Formula, Space group, System, Functional, Remark, Result, expt.
Mg2SnPF3, P4/mmm, -, SevenNet-l3i5 (machine-learned potential), -, lowest zone-center optical phonon frequency (negative if imaginary) -244.4 cm-1, -
germanium, -, at 2.5 GPa, Tersoff (force field), -, ΔH relative to R-3 -280.6 meV/atom, -
tetragonal HZO, P-4m2, -, HSE06@PBE, -, calculated energy band gap 6.3 eV, -
Si2GeSn, R3m, -, DFT (LDA), -, calculated energy band gap 0.0 eV, -
monoclinic Sn4S2TeSe, Pm, at 6 GPa, DFT (LDA), -, calculated energy band gap 0.0 eV, -
orthorhombic Cu2Ag2OS, Cmm2, uniaxial strain ε = -2% along [100], SevenNet-l3i5 (machine-learned potential), doubtful: it relaxed to a cell whose proportions differ from the given one's by over 8%, ΔE vs. the undeformed cell 0.477 meV/atom; applied uniaxial stress (σ > 0 for tension) -0.425 GPa, -
cubic Rh2CuSe4, Fd-3m, +0.5% (110) biaxial strain, DFT-PBEsol, "doubtful: the average over energy may be far from the value at the Fermi level itself, and can even change the other way", electronic DOS in a window of about ±0.4 eV centered on the Fermi energy 0.439 states/eV per atom, -
cubic lithium arsenide, Pm-3m, -, DFT-PBEsol, -, volume per atom 15 A^3/atom, Li3As (P63/mmc): volume = 16.27 Å³/atom (diffraction)
orthorhombic SnHg2Se2Te, Imm2, fixed Pb2SnSe2Te cell, DFT-PBE, -, calculated energy band gap 0.0 eV, -
rhombohedral HfSi4C5, R3m, -, PET-OMat-S (machine-learned potential), -, volume per atom 12 A^3/atom, -
SnSi3CGe3, Amm2, +1% uniaxial strain along [010], DFT-PBEsol, -, longest Ge–neighbour distance in the first coordination sphere 2.658 angstrom, -
Y2GaSn2Bi, Amm2, -, PET-OMAD-S (machine-learned potential), -, Hill shear modulus 19.49 GPa; Hill Young's modulus E_H 52.85 GPa; VRH Poisson's ratio 0.356; longitudinal sound velocity v_l (polycrystalline) 3.396 km/s; transverse acoustic velocity v_T in polycrystalline form 1.605 km/s; θ_D^el 183.0 K, -